Simulation summary

Na6Ni3Si46 in Pm-3, #200; HSE06; average volume per atom 19.4 Å3/atom
Al4Si4C7 in R-3m, #166; HSE06; average volume per atom 10.8 Å3/atom
SmAgBi2 in P4/nmm, #129; r2SCAN; average volume per atom 27.0 Å3/atom
BiO2 in P42/mnm, #136; r2SCAN; average volume per atom 15.3 Å3/atom [measured: BiO2 (P21/m): volume 23.80 Å³/atom (298 K, diffraction)]
RuGaAl in I4mm; r2SCAN; average volume per atom 13.8 Å3/atom
RaSnSeS2 in Cmcm, #63; HSE06+D3; average volume per atom 26.4 Å3/atom
Re3Ru4Pt in P-6m2, #187; r2SCAN; average volume per atom 14.1 Å3/atom
Li2BaSiTe4 in I-42m, #121; r2SCAN+rVV10; average volume per atom 31.2 Å3/atom
CdMnFe4O8 in F-43m, #216; r2SCAN+U; average volume per atom 11.5 Å3/atom
CaAg2SiSe4 in I222, #23; r2SCAN; average volume per atom 24.5 Å3/atom
Sr8Zr2Ta19Fe14Co2Ir5Ge5Sb16S8 in Imm2; r2SCAN; average volume per atom 19.5 Å3/atom
CaCoTi2O6 in R3, #146; r2SCAN+U; average volume per atom 10.9 Å3/atom